Computed values

With r²SCAN, we obtain for Na3HF2 (Immm) (+1.6% uniaxial strain along [001], other dimensions held) (remark: without LO-TO splitting) a highest-frequency Γ mode without LO–TO splitting of 841 1/cm.
Calculations on NaIn2GaI4 (P2/m) with r²SCAN (remark: without LO-TO splitting) yield a highest-frequency Γ mode without LO–TO splitting of 124 1/cm.
Calculations on PdIn2 (R-3m) with HSE (remark: without LO-TO splitting) yield a highest-frequency Γ mode without LO–TO splitting of 155 1/cm.
With HSE, we obtain for SnFe3Ge2 (P6/mmm) (remark: without LO-TO splitting) a highest-frequency Γ mode without LO–TO splitting of 296 1/cm.
Calculations on 2H-TaSe2 (P63/mmc) (+1.6% uniaxial strain along [1-100], other dimensions held) with HSE06+D3(BJ) (remark: without LO-TO splitting) yield a highest-frequency Γ mode without LO–TO splitting of 280 1/cm.
Calculations on BiSbTe3 (P2/m) (at 1 GPa) with optB88-vdW (remark: without LO-TO splitting) yield a highest-frequency Γ mode without LO–TO splitting of 150 1/cm. Experiment gives BiSbTe3 (alloy, R-3m) at ambient pressure a highest zone-centre phonon of 155.5 cm⁻¹ (Raman).
With r²SCAN, we obtain for Hf2ZrTi3N6 (C2/m) (-0.8% uniaxial strain along [100]) (remark: without LO-TO splitting) a highest-frequency Γ mode without LO–TO splitting of 552 1/cm.
Calculations on BaCdIn3 (I-4m2) (-1% uniaxial strain along [100]) with PET-MAD-S 1.6 (machine-learned potential) (remark: without LO-TO splitting) yield a highest-frequency Γ mode without LO–TO splitting of 159 1/cm.
Calculations on ordered TiNiGe0.5Si0.5 (R3m) (on the lattice of Ti2Pt2GeSi) with SevenNet-l3i5 (machine-learned potential) (remark: without LO-TO splitting) yield a highest-frequency Γ mode without LO–TO splitting of 238 1/cm.
With PET-OMAD-S (machine-learned potential), we obtain for ScTaO4 (I-4m2) (remark: without LO-TO splitting) a highest-frequency Γ mode without LO–TO splitting of 667 1/cm.
With GGA-PBEsol, we obtain for Ca2Li3Ga (Cm) (remark: without LO-TO splitting) a highest-frequency Γ mode without LO–TO splitting of 329 1/cm.
With r²SCAN, we obtain for MgZn2In2Se6 (P1) (-1% biaxial strain in the (100) plane) (remark: without LO-TO splitting) a highest-frequency Γ mode without LO–TO splitting of 316 1/cm.